We ran r2SCAN+D3(BJ) on Ta$_2$Nb$_3$C$_2$N$_3$ (P-6m2) and found that its average DOS within approximately ±0.2 eV of the Fermi level is 0.403 states/eV per atom. We ran mBEEF on TiTaNb$_2$C$_2$ (P3m1) and found that its average DOS within approximately ±0.2 eV of the Fermi level is 0.629 states/eV per atom. When SnV$_3$C$_2$Ge$_2$ (Pmm2) is calculated with SOGGA, the magnetic moment per atom is 0.15 μ_B/atom. We ran evGW@r2SCAN on SrNbNO$_2$ (Ima2) and found that its calculated bandgap energy is 3.34 eV. Measurements on SrNbNO2 (perovskite, I4/mcm) find a band gap of 1.8 eV (powder, UV-vis diffuse reflectance spectroscopy). When SrMgIn$_4$Pd$_2$ (Immm) is calculated with r2SCAN+SOC, the E$_{form}$ is -0.60 eV atom⁻¹. When NbMoSe$_3$Te (P3m1) (-2% equibiaxial strain in (0001)) is calculated with rVV10, the average DOS within approximately ±0.2 eV of the Fermi level is 0.589 states/eV per atom, the strain energy per atom is 9.889 meV atom⁻¹ and the mean in-plane normal stress in the tension-positive convention is -3.476 GPa. We ran LDA on Zr$_2$MoAu (Fm-3m) (+3% equibiaxial strain in (001)) and found that its volume is 18.5 Å³/atom. When Cu$_3$Sn (P6$_3$/mmc) is calculated with AM05, the volume is 13.9 Å³/atom. Measurements on Cu3Sn (Cmcm) find a volume of 14.29 Å³/atom (293 K, diffraction). When Cs$_3$RbNa$_2$As$_2$ (P3m1) is calculated with PBEsol, the bulk modulus is 12 GPa. We ran r2SCAN on Sc$_6$AlN$_7$ (R-3) and found that its length of lattice vector a is 8.314 Å, its lattice constant c is 7.699 Å, its mass per unit volume is 4.267 g/cm³ and its ⟨d$_{NN}$⟩ is 2.188 Å. When SrAl$_4$S$_7$ (C2/c) (ε = +2% along [010], all other strain components zero) is calculated with r2SCAN, the static k value is 9.1. We ran PBEsol on Mg4Al3GaAs4O4 (P1) and found that its E$_{form}$ is -1.41 eV atom⁻¹. When Mg2Hg4Se3S3 (P1) is calculated with PET-OMAD-S (machine-learned potential), the E$_{form}$ is -0.57 eV atom⁻¹. When NaAgYInI6 (R3) (+2% biaxial strain in the (0001) plane, other dimensions held) is calculated with PET-MAD-S 1.6 (machine-learned potential), the strain energy per atom is 3.648 meV atom⁻¹ and the mean in-plane normal stress in the tension-positive convention is 0.700 GPa. We ran PBEsol on BaAuGe (P-6m2) and found that its volume is 27.2 Å³/atom. When NiSnF$_6$ (R-3) (at p = 2.5 GPa) is calculated with PBEsol (remark: without LO-TO splitting), the ω$_{max}$(Γ) is 578 cm⁻¹. When MgHe$_2$TiF$_6$ (Fm-3m) is calculated with r2SCAN (remark: doubtful), the CBM effective mass is 6.27 m₀. When HfNb$_2$Mo$_3$N$_6$ (P312) is calculated with MACE-MPA-0 (machine-learned potential), the Hill shear modulus is 130.9 GPa, the aggregate Young's modulus Y (VRH) is 348.4 GPa, the C$_{11}$ is 465.7 GPa, the C$_{12}$ is 260.6 GPa, the C$_{13}$ is 253.1 GPa and the C$_{33}$ is 668.0 GPa. When Ba$_2$CrVSO$_5$ (I4mm) (cell parameters taken from Ba$_2$CrNbSO$_5$) is calculated with PBEsol, the largest local magnetic moment (spin contribution) is 2.466 μB. We ran r2SCAN on Cs2Ag2TiS4 (C222) and found that its mass per unit volume is 4.283 g/cm³, its ⟨d$_{NN}$⟩ is 2.631 Å, its length of lattice vector a is 6.077 Å, its length of lattice vector b is 13.88 Å, its lattice constant c is 6.045 Å and its average of the 18 shortest interatomic distances from the Cs site is 3.962 Å. We ran r2SCAN on Ga$_3$AlPN$_3$ (Pm) and found that its average distance between N and its 4 nearest neighbours is 1.977 Å and its average distance between P and its 4 nearest neighbours is 2.263 Å. When ScAgCr2O8 (I-4m2) (at 7.5 GPa) is calculated with rev-vdW-DF2, the calculated bandgap energy is 0.42 eV. When ScGaAl$_2$N$_4$ (P-42m) is calculated with PET-MAD-S 1.6+D3(BJ) (machine-learned potential), the volume is 11.5 Å³/atom. We ran PBEsol on CaLaRhNi (Amm2) and found that its softest optical mode frequency at q = 0 (negative if unstable) is 83.64 cm⁻¹. We ran r2SCAN+rVV10 on Co$_5$Al$_4$Ge (P4/mmm) and found that its magnetic moment per atom is 0.18 μ_B/atom. When elemental silicon-III (at p = 2 GPa) is calculated with SG4, the softest optical mode frequency at q = 0 (negative if unstable) is 125.4 cm⁻¹. When IrGa$_2$ (Fm-3m) is calculated with vdW-DF-C09, the average DOS within approximately ±0.2 eV of the Fermi level is 0.430 states/eV per atom and the average band velocity magnitude at E$_F$ is 8.706 10⁵ m/s. We ran PBEsol on InCdBiBr2Cl4 (C2) and found that its harmonic mean of the directional hole effective masses is 0.736 m₀, its Hill shear modulus is 5.33 GPa, its aggregate Young's modulus Y (VRH) is 14.49 GPa, its maximum zone-centre vibrational frequency of the computational cell is 223.1 cm⁻¹, its excess enthalpy over a mechanical mixture of P312 InCdBiCl$_6$ and P312 InCdBiBr$_6$ is 0.647 meV atom⁻¹ and its Poisson's ratio (Voigt–Reuss–Hill average) is 0.358. When Ga$_2$PAs (P3m1) (+2.25% shear, axes [11-20] and [1-100]) is calculated with PBEsol (remark: without LO-TO splitting), the ω$_{max}$(Γ) is 372 cm⁻¹. We ran r2SCAN on In$_3$GaTeSeS$_2$ (Pm) and found that its volume is 27.0 Å³/atom. When TaC (P-62m) (on the lattice of TaN) is calculated with r2SCAN, the calculated bandgap energy is 0.00 eV. We ran r2SCAN on MgSbSe2Br (C2/m) and found that its length of lattice vector a is 13.23 Å, its length of lattice vector b is 3.952 Å, its lattice constant c is 10.15 Å, its mass per unit volume is 4.806 g/cm³, its ⟨d$_{NN}$⟩ is 2.646 Å and its β (conventional cell) is 90.22 °.